{"formula": "AgIn3Sb3", "sg": "I4mm", "case": "at 1.5 GPa", "xc": "PET-MAD-S 1.6 (machine-learned potential)", "remark": "doubtful: it relaxed to a cell whose proportions differ from the given one's by over 8%", "volume [Å^3/atom]": 24.7}
{"formula": "AgAu3In3Sb2", "sg": "I-4m2", "case": "(110) biaxial strain, ε = -3%", "xc": "PET-OMAD-S (machine-learned potential)", "volume [Å^3/atom]": 23.1}
{"formula": "AlGaSe3", "sg": "Cmc2_1", "xc": "PET-OMat-S+D3(BJ) (machine-learned potential)", "volume [Å^3/atom]": 22.6}
{"formula": "antifluorite ORb2", "case": "at 1 GPa", "xc": "DFT-PBEsol", "volume [Å^3/atom]": 24.1, "lab value": "ORb2 (Fm-3m) at ambient pressure: volume = 25.52 Å³/atom (diffraction)"}
{"formula": "CsCl-type CoSi", "case": "+1% [111] uniaxial strain", "xc": "DFT-PBEsol", "volume [Å^3/atom]": 10.5}
{"formula": "Co4MoTi3", "sg": "R-3m", "xc": "DFT-PBEsol", "volume [Å^3/atom]": 12.8}
{"formula": "CCr2Ga MAX phase", "xc": "DFT-r2SCAN", "volume [Å^3/atom]": 10.9}
{"formula": "F6MgSrZn", "sg": "P312", "case": "(0001) biaxial strain, ε = +0.5%", "xc": "DFT-HSE06", "volume [Å^3/atom]": 14.2}